Formula & Space group & System & Method & Bulk modulus [GPa] & observed \\
\hline
ordered In$_{0.75}$Ga$_{0.25}$P & #215 & - & PET-OMAD-S (machine-learned potential) & 67 & - \\
AgCuPt & F-43m & - & DFT-r2SCAN & 136 & - \\
TiWTaAl & F-43m & - & EAM (force field) & 156 & - \\
TiRuAl & #107 & - & DFT-PBEsol & 175 & - \\
Al3PAs2 & I-4m2 & - & DFT (LDA) & 80 & - \\
NaBi & #123 & - & DFT-PBEsol & 32 & - \\
Si2CSn & Fmm2 & - & DFT-PBEsol & 99 & - \\
TiCu$_2$Al & #99 & - & PET-OMAD-S (machine-learned potential) & 127 & - \\
NaCl-type caesium iodide & - & - & PET-OMAD-S (machine-learned potential) & 9 & CsI (phase not stated): bulk modulus = 12.6 GPa (298 K, adiabatic, from single-crystal elastic constants, ultrasonic) \\
ScAl2Rh & P4/mmm & - & DFT-PBEsol & 128 & - \\
TiNb$_2$N$_3$ & #187 & - & DFT-PBEsol & 314 & - \\
CuAu-I Al$_{0.5}$Ga$_{0.5}$As & - & - & DFT-PBEsol & 71 & - \\
ZrOs & #221 & - & PET-OMAD-S (machine-learned potential) & 206 & - \\
TaWMoAl & #216 & - & SevenNet-l3i5 (machine-learned potential) & 237 & - \\
niobium monoarsenide & #109 & - & DFT-PBEsol & 178 & bulk modulus = 180 GPa (tetragonal, high-pressure XRD) \\
rhombohedral KO$_3$Nb & #160 & - & DFT-PBEsol & 134 & KO3Nb (Amm2): bulk modulus = 142 GPa (high-pressure X-ray diffraction) \\
B20 PdAl & - & - & DFT-PBEsol & 167 & - \\
ordered CsI$_{0.75}$Br$_{0.25}$ & #229 & - & PET-OMAD-S (machine-learned potential) & 13 & - \\
ordered VTa$_{0.5}$Nb$_{0.5}$C$_2$ & #123 & - & MACE-MPA-0 (machine-learned potential) & 317 & - \\
cubic BAs & F-43m & +1.6% uniaxial strain along [001] & DFT-PBEsol & 135 & unstrained BAs (zinc blende, F-43m): bulk modulus = 148 GPa \\
zircon-type lutetium(III) phosphate & - & - & DFT-PBEsol & 157 & bulk modulus = 169.3 GPa (Hill average of elastic constants measured by Brillouin scattering) \\
rock-salt LaS & Fm-3m & - & DFT-PBEsol & 91 & bulk modulus = 89 GPa (powder, synchrotron X-ray diffraction in a diamond anvil cell) \\
ScAu$_2$Al & #225 & - & PET-OMAD-S (machine-learned potential) & 118 & - \\
potassium lanthanum sulfide & #166 & - & DFT-PBEsol & 40 & - \\
MgSiSe3 & R-3 & - & DFT-PBEsol & 67 & - \\
NbV3Fe4Sb4 & P-43m & - & DFT-PBEsol & 179 & - \\
Cd$_2$ZnS$_3$ & #119 & - & DFT-PBEsol & 67 & - \\
ordered CuBr$_{0.25}$Cl$_{0.75}$ & #215 & - & PET-OMAD-S (machine-learned potential) & 61 & - \\
MgAuSn & #186 & - & DFT-r2SCAN & 65 & - \\
ordered Cs$_{0.25}$K$_{0.75}$I & #221 & - & DFT-PBEsol & 11 & - \\
c-boron nitride & - & - & DFT-PBEsol & 387 & bulk modulus = 369 GPa (cubic) \\
NaCl-type potassium bromide & - & at 3 GPa & DFT-PBEsol & 29 & KBr (Fm-3m) at ambient pressure: bulk modulus = 15 GPa \\